Computed values

With DFT-LDA, we obtain for tetragonal BaCuTeF (P4/nmm) a theoretical direct band gap of 0.772 eV. In experiments on it, the band gap is 2.3 eV (298 K, bulk sample).

Calculations on a (11-20) slab of trigonal CdHgSe<sub>2</sub> (P3m1) (6.6 Å film) with DFT (PBE) yield an EA of 4.4 eV.

Calculations on the (100) surface of D023 HfAl3 (I4/mmm) (3.9 Å film) with DFT (PBE) (remark: doubtful: it includes the strain energy of another functional's geometry) yield a surface energy per unit area of 1.8 J/m2.

Calculations on Hf substituting for Zr in Zr2CSe (R-3m) (1 in 14) with DFT (PBEsol) yield a substitution energy of 0.2 eV.

With DFT (PBE), we obtain for cubic BaPbTiSnO<sub>6</sub> (F-43m) a cell volume per atom of 14 Å3/atom.

With r2SCAN meta-GGA, we obtain for hexagonal ThAl<sub>3</sub> (P6<sub>3</sub>/mmc) an enthalpy of formation of -0.4 eV per atom. Measurements on it find a formation enthalpy of -26.7 kcal/mol (298 K).

Calculations on Ba4Sc2TaNbO12 (I4/mmm) with optB88-vdW (remark: doubtful) yield an effective mass of electrons of 0.45 m0.

Calculations on the (11-20) surface of CdZnSeTe (R3m) (8.8 Å film) with SevenNet-l3i5 (machine-learned potential) yield a surface energy per unit area of 0.2 J/m2.

With rev-vdW-DF2, we obtain for WO2 (P63/mmc) a cell volume per atom of 12 Å3/atom. In experiments on WO2 (P21/c), the volume is 11.09 Å³/atom (diffraction).

With PBEsol+D3(BJ), we obtain for cubic NaLi<sub>3</sub>H<sub>4</sub> (Pm-3m) a VRH shear modulus G of 38.69 GPa, an E<sub>Hill</sub> of 85.59 GPa and a mixing enthalpy with respect to Fm-3m LiH and Fm-3m NaH of 64.12 meV atom⁻¹.

With DFT (PBE), we obtain for carbon at the germanium position (C<sub>Ge</sub>) in triclinic GeSi<sub>5</sub> (P-1) (1 in 4) (remark: doubtful: it includes the strain energy of another functional's geometry) a substitution energy of 1.6 eV.

Calculations on triclinic YInSiGeO<sub>7</sub> (P1) with DFT-LDA yield an enthalpy of formation of -2.7 eV per atom.

With PET-OMat-S (machine-learned potential), we obtain for tetragonal AgSb (P4/mmm) (remark: doubtful: the cell and its end members may not have kept one structure) a mixing enthalpy (reference states: Ag and Sb, both in space group Fm-3m) of -1.992 meV atom⁻¹.

Calculations on tetragonal InTe (I4/mcm) with DFT (PBEsol) yield a unit-cell edge length a of 8.323 angstrom, a unit-cell parameter c of 7.055 angstrom, a calculated density of 6.589 g/cc, an avg. NN distance r<sub>NN</sub> of 3.000 angstrom and a minimum interatomic distance of 2.831 angstrom. Measurements on it find a = 8.437, c = 7.139 Å (TlSe type, tetragonal) and a density of 6.29 g/cm³ (298 K).

Calculations on Janus SnSSe (P3m1) with PBE+D3(BJ) yield a cell volume per atom of 24 Å3/atom.

With DFT (PBEsol), we obtain for Au substituting for Ag in B2 ScAg (Pm-3m) (1 in 16) a DOS near E<sub>F</sub> (about ±0.4 eV) of 1.010 states/eV per atom.

Calculations on Hf substituting for Nb (site 1 of 2) in TaNbN2 (Cm) (1 in 6) with PET-OMat-S (machine-learned potential) yield a substitution energy of -0.9 eV.

Calculations on a neutral zinc monovacancy (V<sub>Zn</sub>) (site 2 of 4) in monoclinic CdZn<sub>4</sub>SSe<sub>4</sub> (Cm) (30-atom cell, from the pure elements) with r2SCAN meta-GGA (remark: doubtful: it includes the strain energy of another functional's geometry) yield an E<sub>f</sub> of 3.6 eV.

Calculations on monoclinic P<sub>2</sub>Se<sub>3</sub> (C2/m) with PBE+D3(BJ) yield a VRH shear modulus G of 26.94 GPa and an E<sub>Hill</sub> of 62.51 GPa.

With DFT (PBEsol), we obtain for neutral antisite phosphorus on the lithium sublattice (P<sub>Li</sub>) in monoclinic LiPS<sub>3</sub> (C2/m) (30-atom cell, from the pure elements) (remark: doubtful: it includes the strain energy of another functional's geometry) an E<sub>f</sub> of 3.4 eV.

With DFT (PBEsol), we obtain for a (010) slab of demicheleite-(I) (BiSI) (Pnma) (4.2 Å film) an E<sub>vac</sub> − E<sub>VBM</sub> of 6.4 eV. Measurements on BiSI (Pnma) find an ionisation energy of 6.1 eV (approximate; BiOI contamination observed on sample surface).

Calculations on the (001) surface of B33 ZrNi (Cmcm) (12.2 Å film) with PW91 yield a DOS near E<sub>F</sub> (about ±0.2 eV) of 0.847 states/eV per atom.

With DFT (PBEsol), we obtain for CuPt-ordered GaInAs2 (R3m) a cell volume per atom of 26 Å3/atom.

Calculations on the (010) surface of Cu2GeSe3 (Cc) (11.8 Å film) with DFT (PBEsol) yield an EA of 4.7 eV.